Q: What does r²SCAN+SOC give for the (100) surface plane of BaRh₂Zn₂ in I4/mmm, No. 139 (9.0 Å thick film)?
A: The computed band gap E_g is 0.00 eV.

Q: What does HSE06 give for the (100) surface of Pd8SbSe2 in C2/m (7.0 Å film)?
A: The computed band gap E_g is 0.00 eV.

Task: estimate the vdW-DF2 result for the (100) surface plane of MnNi₃ in I4/mmm, No. 139 (7.0 Å thick film) (remark: not the ground state).
Answer: computed band gap E_g 0.00 eV
As measured, bulk MnNi3 (ordered fcc, Pm-3m) has a band gap of 0 eV (metallic, no gap).

Task: estimate the PBEsol result for Pt₂PdSi₄ in R3̄m, No. 166.
Answer: computed band gap E_g 0.00 eV

Q: What does HSE06 give for the (100) surface of Al3B2As5 in I-4m2 (7.4 Å film)?
A: The computed band gap E_g is 0.88 eV.

Q: What does r²SCAN+SOC give for the (311) surface plane of Ag (4.9 Å thick film)?
A: The computed band gap E_g is 0.00 eV.
In experiments on bulk Ag (Fm-3m), the band gap is 0 eV (a metal, no gap).

Q: What does HSE12 give for the (112̄0) surface plane of MgGa in P6̄m2, No. 187 (4.7 Å thick film)?
A: The computed band gap E_g is 0.00 eV.

Q: What does PBE0 give for Rb₂CuAuI₂Br₄ in Fmmm, No. 69?
A: The computed band gap E_g is 1.92 eV.

Q: What does LDA give for a sheet of SnSbTe3 in P21/m (1 layer)?
A: The computed band gap E_g is 0.00 eV.

Q: What does HSE12 give for TaVCo in P4/nbm, No. 125?
A: The computed band gap E_g is 0.00 eV.

Q: What does PBEsol give for the (010) surface plane of In₃Ga₂P₂As₃ in Cm, No. 8 (8.2 Å thick film)?
A: The computed band gap E_g is 1.08 eV.

Task: estimate the HSE06 result for BaGaGeSb₃ in P2₁/m, No. 11.
Answer: computed band gap E_g 0.00 eV